| Crystal | Space group | System | Theory | Remark | Result | observed |
|---|---|---|---|---|---|---|
| Cu2Co3Ni3 | P4mm | - | EAM (force field) | - | frequency of the lowest Γ-point optical mode (negative values denote imaginary frequencies) 145.6 cm⁻¹ | - |
| ScInAlGaN4 | Imma | +1.6% biaxial strain in the (010) plane | PET-OMat-S (machine-learned potential) | - | atomic volume 11 A^3/atom | - |
| ordered Hg0.5Zn0.5O | R3m | - | TPSS | doubtful: it includes the strain energy of another functional's geometry | formation energy -0.7 eV per atom | - |
| ordered Ga0.75Al0.25N | Pm | (001)-plane biaxial strain: -3% | GFN1-xTB (tight binding) | - | strain energy Es 14.92 meV per atom; ⟨σ∥⟩ (tension positive) -6.409 GPa | - |
| Na2Mg2CSe | Pmm2 | - | PET-OMAD-S (machine-learned potential) | - | formation energy 0.0 eV per atom | - |
| WMo2 | Fmmm | (001)-plane biaxial strain: -0.75% | EAM (force field) | - | atomic volume 16 A^3/atom | - |
| anhydrite (CaSO4) | Cmcm | -1.5% biaxial strain in the (010) plane | LDA | - | atomic volume 12 A^3/atom | unstrained CaSO4 (Cmcm): volume = 12.63 Å³/atom (diffraction) |
| GeSiO4 | C2 | +4.5% uniaxial strain along [001] | rigid-ion Morse (force field) | - | atomic volume 19 A^3/atom | - |